Benchmark for K2S2O5 (P21/m)

Formation energy: calculated: r²SCAN+rVV10 -1.731 eV/atom; DFT-r2SCAN -1.694 eV/atom; MACE-MPA-0 (machine-learned potential) -1.738 eV/atom; DFT-HSE06 -1.605 eV/atom; DFT-PBEsol -1.657 eV/atom; SevenNet-l3i5 (machine-learned potential) -1.607 eV/atom | expt.: -362.6 kcal/mol, or -1.747 eV/atom (formation enthalpy, 298 K); -1534 kJ/mol, or -1.767 eV/atom (formation enthalpy, 298 K)
Volume: calculated: DFT-PBEsol 17.72 Å³/atom; DFT-r2SCAN 17.55 Å³/atom; MACE-MPA-0 (machine-learned potential) 19.05 Å³/atom; SOGGA 17.62 Å³/atom; SevenNet-l3i5 (machine-learned potential) 18.69 Å³/atom; DFT-HSE06 18.25 Å³/atom; r²SCAN+rVV10 16.91 Å³/atom; PET-MAD-S 1.6+D3(BJ) (machine-learned potential) 16.98 Å³/atom | expt.: 17.50 Å³/atom (diffraction)
Density: calculated: DFT-r2SCAN 2.34 g/cm³; DFT-PBEsol 2.315 g/cm³; r²SCAN+rVV10 2.43 g/cm³; DFT-HSE06 2.248 g/cm³ | expt.: 2.34 g/cm³ (K0_1 type); 2.3 g/cm³ (298 K)